First-principles data

hafnium tantalum nitride (HfTa₂N₃) (space group #164) by LDA -> near-Fermi-level density of states (DOS, window half-width ≈ 0.2 eV) 0.366 states/eV per atom
ordered Sn₀.₅Ge₀.₄Si₀.₁ (space group #8), +3% strain along [010], no Poisson relaxation by revTPSS -> near-Fermi-level density of states (DOS, window half-width ≈ 0.2 eV) 0.082 states/eV per atom, strain energy 7.095 meV/atom, uniaxial normal stress (compression negative) 2.605 GPa
rutile RuO₂ by LDA -> near-Fermi-level density of states (DOS, window half-width ≈ 0.2 eV) 0.554 states/eV per atom
thallium sodium fluoride (TlNaF₂) (space group #166) by PBEsol -> D_calc 6.790 g/cm3, mean NN distance 2.456 angstrom, length of lattice vector a 3.488 angstrom, c 18.48 angstrom, mean distance d_avg of the 6 nearest atoms from the Tl site 2.726 angstrom
intermetallic Zn₂Al₃ (space group #12) by LAK -> near-Fermi-level density of states (DOS, window half-width ≈ 0.2 eV) 0.330 states/eV per atom
Ba2CoMoO6 (space group Fm-3m) by RPBE -> enthalpy of formation -2.03 eV per atom
lead zirconium titanium oxide (Pb₃ZrTi₂O₉) (space group #99), under biaxial strain of -1% in the (001) plane by PBEsol -> length of lattice vector a 3.914 angstrom, c 12.87 angstrom, D_calc 8.026 g/cm3, mean NN distance 2.035 angstrom, smallest first-neighbour distance of titanium 1.765 angstrom, d_max from Ti to its first coordination shell 1.980 angstrom
intermetallic Co₅Pd (space group #164) by EAM (force field) (remark: without LO-TO splitting) -> highest Γ-point phonon frequency 317 cm^-1
Cu, +0.8% uniaxial strain parallel to [110] by PBEsol -> near-Fermi-level density of states (DOS, window half-width ≈ 0.2 eV) 0.299 states/eV per atom, Fermi-surface average of vF 10.86 10⁵ m/s, strain energy 0.364 meV/atom, uniaxial normal stress (compression negative) 1.231 GPa
cobalt nickel silicide (CoNiSi₄) (space group #166), under biaxial strain of +0.5% in the (101̄0) plane by revPBE -> near-Fermi-level density of states (DOS, window half-width ≈ 0.2 eV) 0.182 states/eV per atom
ReNiBi (space group F-43m) by PBEsol -> total magnetic moment per atom 0.92 μB/atom
ordered In₀.₅Al₀.₅N (space group #123) by SCAN (remark: without LO-TO splitting) -> highest Γ-point phonon frequency 679 cm^-1
ordered Hf₀.₅Zr₀.₅S₁.₇₅Se₀.₂₅ (space group #8) by PBEsol -> enthalpy of formation -1.56 eV per atom
Ca5V2Bi6 (space group Pbam) by PBE -> total magnetic moment per atom 0.27 μB/atom
zinc-blende ZnO, -1.5% uniaxial strain parallel to [111] by PET-OMat-S (machine-learned potential) (remark: without LO-TO splitting) -> highest Γ-point phonon frequency 367 cm^-1; vs measured: unstrained ZnO (P63mc): highest zone-centre phonon 551.7 cm⁻¹ (single crystal, 10 K, inelastic neutron scattering)
ordered Sn₀.₅Ge₀.₅N (space group #46), under biaxial strain of -0.75% in the (001) plane by PET-OMAD-S (machine-learned potential) -> cell volume per atom 13.7 A^3/atom
SnSi5 (space group P3m1) by PBE -> enthalpy of formation 0.11 eV per atom
Ga₂NP (space group #156), under biaxial strain of -1.2% in the (0001) plane by PBEsol -> length of lattice vector a 3.461 angstrom, c 5.874 angstrom, D_calc 5.027 g/cm3, mean NN distance 2.055 angstrom, smallest first-neighbour distance of phosphorus 2.242 angstrom, d_max from P to its first coordination shell 2.353 angstrom
ordered In₀.₅Ga₀.₅N (space group #8), +1.6% uniaxial strain parallel to [100] by PBE -> length of lattice vector a 12.69 angstrom, unit cell dimension b 3.379 angstrom, c 5.916 angstrom, D_calc 6.333 g/cm3, mean NN distance 2.028 angstrom, smallest first-neighbour distance of indium 2.137 angstrom
aluminum antimonide (AlSb) by rSCAN (remark: doubtful: it includes the strain energy of another functional's geometry) -> enthalpy of formation -0.29 eV per atom; vs measured: formation enthalpy -50.2 kJ/mol
manganese bismuth chloride (Mn₂BiCl) (space group #187) by PBE -> largest atomic spin magnetic moment 3.944 Bohr magnetons
thallium lead telluride (Tl₄PbTe₃) (space group #140) by PBEsol -> cell volume per atom 31.0 A^3/atom; vs measured: volume 31.96 Å³/atom (diffraction)
SnSi2Ge3 (space group Cc), +1.5% biaxial strain in the (001) plane by PBE -> strain energy 4.859 meV/atom, mean in-plane normal stress in the tension-positive convention 2.170 GPa
Ti₂VGeSi₅ (space group #107) by PBE -> cell volume per atom 14.2 A^3/atom